DFT results

Measurements on InAs (F-43m) find a volume of 27.79 Å³/atom (diffraction). At the PBEsol level, wurtzite indium arsenide [No. 186] shows a volume of 28.2 Å³ per atom.